First-principles data

Calculations on Zr2WO6 (space group C2/m) with r2SCAN+U+rVV10 yield a formation energy per atom of -3.0 eV per atom.
With r2SCAN+rVV10, we obtain for Cr1 Te5 (space group #10) a volume per atom of 29 Å3/atom.
With DFT-r2SCAN, we obtain for Co3 O8 Ru1 (space group #71) a calculated energy gap of 0.0 eV.
Calculations on As1 Ni1 Rh1 (space group #129) (temperature: 1200) with PET-MAD yield a CTE anisotropy Δα (max − min over a, b and c) between 300 K and 1200 K, from MD using a universal MLIP of 3.1 ppm/K.
Calculations on Y6BiS3 (space group P21/m) with r2SCANh yield a formation energy per atom of -1.6 eV per atom.
In the lab, SiC (α, wurtzite, P63mc) shows an electron mass of 0.6 m_e. With r2SCAN+rVV10, we obtain for 2H-SiC a DOS effective mass of electrons mde of 0.57 mₑ, a hole density-of-states effective mass of 1.99 mₑ, a m*e along the lightest axis of 0.26 mₑ, a largest principal value of the conduction-band effective mass tensor of 0.43 mₑ, a splitting between the spin-up and spin-down conduction band minima of 0.00 eV and a minimum splitting between the top two valence bands near the VBM of 0.00 eV.
With r2SCAN+rVV10, we obtain for anti-K2NiF4-type K₄OBr₂ a density of 2.60 g/cm^3, an energy relative to the most stable decomposition products of 2 meV atom⁻¹ and an E_coh per atom of 3.01 eV per atom.
Calculations on the (0 0 1) surface plane of Sb1 Si2 Ti5 (space group #140) with DFT-PBEsol yield a surface formation energy of 1.8 J/m2.
Calculations on Al5 Ba3 (space group #194) with DFT-r2SCAN yield a bulk elastic modulus of 36 GPa.
Calculations on O8 Sn1 Zr3 (space group #121) with DFT-HSE06 yield a calculated energy gap of 5.5 eV.
With optB86b-vdW, we obtain for Ir1 Sr2 (space group #164) a sliding energy barrier of 4.87 meV/Å² and an energy barrier for interlayer sliding at the more resistant gap if two exist of 4.87 meV/Å².
Calculations on Al3 N5 Sr3 (space group #2) with an estimate of Ce³⁺'s light (PBEsol ΔSCF and a learned potential's force constants, scaled to measurement) yield a predicted energy of the 5d–4f luminescence of Ce³⁺ of 2.04 eV.
Calculations on monoclinic Y₂O₃ (space group #12) with DFT-r2SCAN yield a self-trapped hole level depth of 1.88 eV, a self-trapped hole (STH) binding energy of 0.52 eV and a depth of the small hole polaron state localised on oxygen of 1.88 eV.
With an optimally tuned hybrid (PBE-based), we obtain for B1 Se1 (space group #166) a tuned short-range exact-exchange mixing parameter of 30.6 % and a spread of the Wannier function used for tuning of 2.21 Å².
With DFT (LDA), we obtain for B6 Ba1 Ni12 (space group #166) a magnetization M of 0.0 μB per atom.
With r2SCAN+rVV10, we obtain for the (1 1 1) surface plane of Ca2 O4 Sn1 (space group #55) a CBM depth below vacuum (semi-local functional) of 2.08 eV and a semi-local DFT ionization potential (IP) of 5.58 eV.